* hexagonal InVP2Cl2 [P-6m2, hexagonal]: SCAN calculated band-gap energy 0.00 eV
* tetragonal ordered W0.5Mo0.5O3 [P4/nmm, tetragonal]: HSE06 hybrid DFT calculated band-gap energy 1.24 eV
* tetragonal Sr2AlNbO6 [P4/mmm, tetragonal]: WC calculated band-gap energy 0.50 eV
* tetragonal ordered Cd0.5Hg0.5Se [P-4m2, tetragonal], +1% biaxial strain in the (001) plane, other dimensions held: PBEsol0 calculated band-gap energy 0.30 eV
* Sb4STe5 [Pm]: HSE06@PBE (remark: doubtful: the k-points may have missed a band edge, or a crossing of bands) calculated band-gap energy 0.34 eV
* monoclinic Si [C2/m, monoclinic], +1.6% biaxial strain in the (001) plane, other dimensions held: r2SCANh (remark: doubtful: the step to a band edge, which was taken from another method's bands, may not hold here) calculated band-gap energy 0.79 eV; vs expt.: unstrained Si (diamond structure, Fd-3m): band gap = 1.12 eV
* layered perovskite RbLaTa2O7, +3% biaxial strain in the (110) plane, other dimensions held: HSE06@PBE calculated band-gap energy 4.02 eV; vs expt.: unstrained RbLaTa2O7 (P4/mmm): band gap = 3.88 eV (powder, diffuse reflectance)
* trigonal ordered WSe1.5Te0.5 [P3m1, trigonal]: PW91 calculated band-gap energy 0.53 eV
* wurtzite ZnSe [P6_3mc, hexagonal], +0.75% biaxial strain in the (0001) plane: HSE06@PBE calculated band-gap energy 2.39 eV; vs expt.: unstrained ZnSe (wurtzite, P63mc): band gap = 2.83 eV
* tetragonal Bi2ScAlO6 [P4/mmm, tetragonal], at 6 GPa: DFT (PBE) calculated band-gap energy 0.94 eV
* tetragonal SrHfO3 [P4mm, tetragonal]: DFT (PBE) calculated band-gap energy 3.86 eV; vs expt.: SrHfO3 (cubic perovskite, Pm-3m): band gap = 6.1 eV
* monoclinic In4GaAlN6 [Cm, monoclinic], -3.6% uniaxial strain along [100]: DFT-LDA calculated band-gap energy 0.54 eV
* Ge3Si5 [Cmm2], +1.6% uniaxial strain along [010], other dimensions held: PBE0@PBE calculated band-gap energy 1.50 eV
* rocksalt NaH, +2.4% uniaxial strain along [001]: TPSS calculated band-gap energy 4.17 eV
* orthorhombic ordered WS1.5Se0.5 [Pmm2, orthorhombic], +2% uniaxial strain along [001], other dimensions held: rev-vdW-DF2 calculated band-gap energy 0.80 eV
* rocksalt InTe, at 2 GPa: WC calculated band-gap energy 0.00 eV; vs expt.: InTe (I4/mcm) at ambient pressure: band gap = 0.22 eV (polycrystal, optical absorption)
* trigonal Ga2AlPAs2 [P3m1, trigonal]: GW (G0W0@PBE) calculated band-gap energy 1.50 eV
* hexagonal ordered W0.5Mo0.5S2 [P-6m2, hexagonal]: HSEsol calculated band-gap energy 1.45 eV; vs expt.: W0.5Mo0.5S2 (alloy, P63/mmc): band gap = 1.4 eV (photoluminescence at ambient conditions)
* trigonal ordered ScTa0.5Nb0.5N2 [P3m1, trigonal], at 10 GPa: DFT (PBE) calculated band-gap energy 0.00 eV
* trigonal Cd6Te5Se [P31m, trigonal], +1.6% biaxial strain in the (0001) plane: HSE06@PBE calculated band-gap energy 1.18 eV
* trigonal Al3P2As [P3m1, trigonal], -2.4% biaxial strain in the (0001) plane: HSE06@PBE calculated band-gap energy 1.75 eV
* tetragonal Pb2TiTaO6 [P4/mmm, tetragonal], +1.6% uniaxial strain along [110], other dimensions held: DFT (PBE) calculated band-gap energy 0.00 eV
* hexagonal ReRu3 [P6_3/mmc, hexagonal], +1.5% biaxial strain in the (10-10) plane: revPBE calculated band-gap energy 0.00 eV
* hexagonal Y3TiO6 [P-62m, hexagonal], +2% biaxial strain in the (0001) plane: r2SCAN+rVV10 calculated band-gap energy 0.00 eV